Simulation summary

tetragonal HgCd2S3 (I-4m2, No. 119), (001) in-plane biaxial strain of -1% / PBEsol / calculated band gap: 0.42 eV
Ga2AlPAs2 (Imm2), +2.4% uniaxial strain along [001] / HSE06@PBE / calculated band gap: 1.68 eV
VSnS2Se2, 2D sheet / r2SCAN / calculated band gap: 0.00 eV
hcp La (P63/mmc, No. 194), starting from hexagonal close packing / rSCAN / calculated band gap: 0.00 eV; vs expt.: La (phase not stated): band gap = 0 eV (a metal, no gap)
trigonal GaInP2 (P3m1, No. 156), (0001) in-plane biaxial strain of +1.6% / GLLB-SC / calculated band gap: 1.00 eV; vs expt.: unstrained Ga0.5In0.5P (alloy, F-43m): band gap = 1.9 eV (298 K, direct, random alloy (disordered Ga/In))
orthorhombic Ti2HfPb3O9 (Cmmm, No. 65), at p = 8 GPa / PBE / calculated band gap: 2.04 eV
tetragonal ScYN2 (P4/mmm, No. 123) / HSE06 / calculated band gap: 0.95 eV
monoclinic Zn8Cd2S8TeSe (Pm, No. 6), +1.5% [100] uniaxial strain, lateral dimensions fixed / HSE06@PBE / calculated band gap: 1.48 eV
Zn2SeTe (P3m1), +4.5% shear strain between [1-100] and [0001] / HSE06@PBE / calculated band gap: 1.34 eV; vs expt.: unstrained ZnSe0.5Te0.5 (alloy, F-43m): band gap = 2.3 eV
cubic ZnMg3O4 (Pm-3m, No. 221) / HSE06@PBE / calculated band gap: 4.21 eV
hexagonal GaRbTe2 (P63/mmc, No. 194) / WC / calculated band gap: 0.00 eV
trigonal MoWS4 (P-3m1, No. 164) / HSE06@PBE / calculated band gap: 1.38 eV; vs expt.: MoWS4 (alloy, P63/mmc): band gap = 1.4 eV (photoluminescence at ambient conditions)
rhombohedral K2ClBr (R-3m, No. 166), +3% [11-20] uniaxial strain, lateral dimensions fixed / PBEsol+D3(BJ) / calculated band gap: 4.27 eV
tetragonal Ti2LaKO6 (P4/mmm, No. 123) / HSE06 / calculated band gap: 3.28 eV
wurtzite CdS (P63mc, No. 186) / r2SCAN+D3(BJ) / calculated band gap: 1.64 eV; vs expt.: band gap = 2.4 eV (295 K)
cubic BiLi3, (001) in-plane biaxial strain of +1.2% / PBE0@PBE / calculated band gap: 1.37 eV; vs expt.: unstrained BiLi3 (Fm-3m): band gap = 0.7 eV (thermal gap)